Computed values

At the PBE+U level, GdNi4As12 (Im-3) shows an a-axis lattice constant of 8.499 Å.

According to PBEsol, Se2 Te1 Y2 (I-4m2, No. 119) (at 4 GPa) has an a-axis lattice constant of 4.198 Å, a unit cell dimension c of 17.37 Å, a calculated density of 5.028 g/cm³, a ⟨dNN⟩ of 2.726 Å, a shortest Se–neighbor distance in the first coordination shell of 2.639 Å and a longest Se bond length in the first coordination shell of 2.742 Å.

According to PBEsol, Ag3 Cu3 Sn2 (Pmm2, No. 25) (at 10 GPa) has an a-axis lattice constant of 4.390 Å, a length of lattice vector b of 5.638 Å, a unit cell dimension c of 4.847 Å, a calculated density of 10.40 g/cm³, a ⟨dNN⟩ of 2.701 Å and a shortest Ag–neighbor distance in the first coordination shell of 2.703 Å.

According to PBE, C1 Hf1 Mo5 N5 (P3m1, No. 156) has an a-axis lattice constant of 2.903 Å, a unit cell dimension c of 17.18 Å, a calculated density of 9.805 g/cm³ and a ⟨dNN⟩ of 2.191 Å.

According to PBEsol, N4 Nb3 V1 (R-3m, No. 166) (at 15 GPa) has an a-axis lattice constant of 3.006 Å, a unit cell dimension c of 29.43 Å, a calculated density of 8.344 g/cm³, a ⟨dNN⟩ of 2.112 Å, a shortest Nb–neighbor distance in the first coordination shell of 2.148 Å and a longest Nb bond length in the first coordination shell of 2.154 Å.

At the PBEsol level, F4 K1 Na1 Ni1 (I4mm, No. 107) shows an a-axis lattice constant of 3.956 Å, a unit cell dimension c of 12.37 Å, a calculated density of 3.376 g/cm³, a ⟨dNN⟩ of 2.106 Å, a shortest Na–neighbor distance in the first coordination shell of 2.403 Å and a longest Na bond length in the first coordination shell of 2.804 Å.

According to LDA, ordered Mg0.5Zn0.5O (P3m1, No. 156) has an a-axis lattice constant of 3.232 Å, a unit cell dimension c of 5.070 Å, a calculated density of 4.407 g/cm³ and a ⟨dNN⟩ of 1.951 Å.

Experimentally, LuS (Fm-3m) has a = 5.35 Å (cubic). According to PBEsol, rock-salt LuS (Fm-3m) has an a-axis lattice constant of 5.311 Å, a calculated density of 9.178 g/cm³, a ⟨dNN⟩ of 2.656 Å and a minimum distance from Lu to any other atom of 2.656 Å.

According to LDA, BaTiV2O8 (I-4m2) (at 6 GPa) has an a-axis lattice constant of 7.078 Å, a unit cell dimension c of 5.984 Å, a calculated density of 4.598 g/cm³, a ⟨dNN⟩ of 1.799 Å, a shortest Ti–neighbor distance in the first coordination shell of 2.096 Å and a longest Ti bond length in the first coordination shell of 2.148 Å.

At the PBE level, ordered AlTe0.5Se0.25S0.25 (Pm, No. 6) (biaxially strained by -0.5% in the (100) plane) shows an a-axis lattice constant of 6.193 Å, a length of lattice vector b of 3.957 Å, a unit cell dimension c of 9.475 Å, a calculated density of 3.391 g/cm³, a ⟨dNN⟩ of 2.498 Å and a shortest Al–neighbor distance in the first coordination shell of 2.346 Å.

According to rev-vdW-DF2, Al1 B4 N4 P1 (Cm, No. 8) has an a-axis lattice constant of 16.41 Å, a length of lattice vector b of 2.725 Å, a unit cell dimension c of 5.074 Å, a calculated density of 2.319 g/cm³, a ⟨dNN⟩ of 1.507 Å and an angle β between the conventional lattice vectors a and c of 97.35 °.

At the PBEsol level, a sheet of MoS2 shows an a-axis lattice constant of 3.140 Å, a ⟨dNN⟩ of 2.391 Å, a vertical height h between the lowest and highest atoms of 3.118 Å, a shortest Mo–neighbor distance in the first coordination shell of 2.391 Å and a longest Mo bond length in the first coordination shell of 2.391 Å.

At the PBE+U level, KS2VO7 (P1) shows an a-axis lattice constant of 5.233 Å, a length of lattice vector b of 5.234 Å and a unit cell dimension c of 14.24 Å.

At the PBEsol level, Pb1 S1 Sn1 Te1 (R3m, No. 160) shows an a-axis lattice constant of 4.312 Å, a unit cell dimension c of 21.04 Å, a calculated density of 7.143 g/cm³, a ⟨dNN⟩ of 2.976 Å, a shortest Sn–neighbor distance in the first coordination shell of 2.905 Å and a longest Sn bond length in the first coordination shell of 3.121 Å.

Measurements on GaP (F-43m) find a density of 4.13 g/cm³ (theoretical density). Measurements on GaP (P63mc) find a = 3.839, c = 6.34 Å (nanostructure, powder X-ray diffraction). At the PBEsol level, wurtzite GaP shows an a-axis lattice constant of 3.834 Å, a unit cell dimension c of 6.320 Å, a calculated density of 4.157 g/cm³ and a ⟨dNN⟩ of 2.353 Å.

According to PBEsol, ordered Sn0.5Ge0.5O2 (Cmmm, No. 65) (biaxially strained by +1.5% in the (001) plane) has an a-axis lattice constant of 6.547 Å, a length of lattice vector b of 6.661 Å, a unit cell dimension c of 3.030 Å, a calculated density of 6.418 g/cm³, a ⟨dNN⟩ of 1.943 Å and a shortest O–neighbor distance in the first coordination shell of 1.914 Å.

According to PBE, ordered Sc0.4In0.4Al0.2N (I4mm, No. 107) has an a-axis lattice constant of 3.212 Å, a unit cell dimension c of 22.62 Å, a calculated density of 5.926 g/cm³ and a ⟨dNN⟩ of 2.160 Å.

At the PBE level, Cd6 S3 Se2 Te1 (P3m1, No. 156) (biaxially strained by +0.75% in the (0001) plane) shows an a-axis lattice constant of 4.357 Å, a unit cell dimension c of 21.10 Å, a calculated density of 5.056 g/cm³, a ⟨dNN⟩ of 2.620 Å, a shortest Se–neighbor distance in the first coordination shell of 2.664 Å and a longest Se bond length in the first coordination shell of 2.689 Å.

According to PBEsol, Ge1 Ni1 Pt1 (P6_3/mmc, No. 194) has an a-axis lattice constant of 4.195 Å, a unit cell dimension c of 5.334 Å, a calculated density of 13.34 g/cm³ and a ⟨dNN⟩ of 2.504 Å.

In the lab, unstrained Al2S3 (P61) shows a density of 2.32 g/cm³ (single crystal). In the lab, unstrained Al2S3 (hexagonal, P61) shows a = 6.42, c = 17.83 Å. At the PBE level, hexagonal alpha-Al2S3 (biaxially strained by +1% in the (0001) plane) shows an a-axis lattice constant of 6.692 Å, a unit cell dimension c of 17.22 Å, a calculated density of 2.241 g/cm³, a ⟨dNN⟩ of 2.270 Å, a shortest S–neighbor distance in the first coordination shell of 2.248 Å and a longest S bond length in the first coordination shell of 2.490 Å.

At the PBE level, ScInN2 (R-3m) (at 2 GPa) shows an a-axis lattice constant of 3.271 Å, a unit cell dimension c of 15.69 Å, a calculated density of 6.435 g/cm³, a ⟨dNN⟩ of 2.277 Å, a shortest Sc–neighbor distance in the first coordination shell of 2.257 Å and a longest Sc bond length in the first coordination shell of 2.257 Å.

According to PBEsol, Ga1 P1 S1 Zn1 (R3m, No. 160) (biaxially strained by -1.5% in the (0001) plane) has an a-axis lattice constant of 3.761 Å, a unit cell dimension c of 18.90 Å, a calculated density of 4.264 g/cm³, a ⟨dNN⟩ of 2.318 Å, a shortest S–neighbor distance in the first coordination shell of 2.336 Å and a longest S bond length in the first coordination shell of 2.336 Å.

Experimentally, Au1 Ge1 La1 (P63mc) has a = 4.462, c = 8.161 Å (diffraction). According to r²SCAN, Au1 Ge1 La1 (P6_3mc, No. 186) has an a-axis lattice constant of 4.487 Å, a unit cell dimension c of 8.209 Å, a calculated density of 9.479 g/cm³ and a ⟨dNN⟩ of 2.802 Å.

At the PBE level, ordered Ta0.25Nb0.75N (P-6m2, No. 187) shows an a-axis lattice constant of 2.979 Å, a unit cell dimension c of 11.16 Å, a calculated density of 9.980 g/cm³, a ⟨dNN⟩ of 2.212 Å, a shortest Nb–neighbor distance in the first coordination shell of 2.211 Å and a longest Nb bond length in the first coordination shell of 2.223 Å.

Experimentally, B1 Cr1 O3 (R-3c) has a = 4.573, c = 14.23 Å (diffraction). At the PBEsol level, B1 Cr1 O3 (R-3c, No. 167) (magnetic ordering: ferromagnetic) shows an a-axis lattice constant of 4.571 Å, a unit cell dimension c of 14.18 Å, a calculated density of 4.302 g/cm³ and a ⟨dNN⟩ of 1.503 Å.

According to PBE, B2 Cr1 Zr2 (P4/mbm, No. 127) (biaxially strained by +3% in the (001) plane) (remark: not the ground state) has an a-axis lattice constant of 6.394 Å, a unit cell dimension c of 3.349 Å, a calculated density of 6.212 g/cm³, a ⟨dNN⟩ of 2.274 Å, a shortest Zr–neighbor distance in the first coordination shell of 2.539 Å and a longest Zr bond length in the first coordination shell of 2.874 Å.

According to r²SCAN, Ge7 Se1 Te6 (R3, No. 146) has an a-axis lattice constant of 10.97 Å, a unit cell dimension c of 11.05 Å, a calculated density of 5.852 g/cm³, a ⟨dNN⟩ of 2.742 Å, a shortest Se–neighbor distance in the first coordination shell of 2.621 Å and a longest Se bond length in the first coordination shell of 2.621 Å.

According to PBE, ordered Ga0.5Al0.5As0.25P0.75 (Fmm2, No. 42) (uniaxial [010] strain of +1%) has an a-axis lattice constant of 7.870 Å, a length of lattice vector b of 7.950 Å, a unit cell dimension c of 11.07 Å, a calculated density of 3.466 g/cm³, a ⟨dNN⟩ of 2.399 Å and a shortest Ga–neighbor distance in the first coordination shell of 2.389 Å.

According to PBE, Au2 Cu1 In1 (P4/mmm, No. 123) has an a-axis lattice constant of 4.220 Å, a unit cell dimension c of 3.940 Å, a calculated density of 13.55 g/cm³, a ⟨dNN⟩ of 2.886 Å, a shortest Cu–neighbor distance in the first coordination shell of 2.886 Å and a longest Cu bond length in the first coordination shell of 2.984 Å.

At the PBEsol level, As5 Ga2 In4 P1 (C2, No. 5) (biaxially strained by +1.5% in the (001) plane) shows an a-axis lattice constant of 5.986 Å, a length of lattice vector b of 18.09 Å, a unit cell dimension c of 5.803 Å, a calculated density of 5.309 g/cm³, a ⟨dNN⟩ of 2.534 Å and a shortest As–neighbor distance in the first coordination shell of 2.494 Å.

According to PBEsol, Mg3 Si2 Y1 (P6/mmm, No. 191) (at 1.5 GPa) has an a-axis lattice constant of 5.660 Å, a unit cell dimension c of 4.264 Å, a calculated density of 3.061 g/cm³, a ⟨dNN⟩ of 2.783 Å, a shortest Mg–neighbor distance in the first coordination shell of 2.686 Å and a longest Mg bond length in the first coordination shell of 2.830 Å.

According to PBE+U, Ge2 O7 Sr1 V1 (Cmcm, No. 63) has an a-axis lattice constant of 5.528 Å, a length of lattice vector b of 15.59 Å and a unit cell dimension c of 7.343 Å.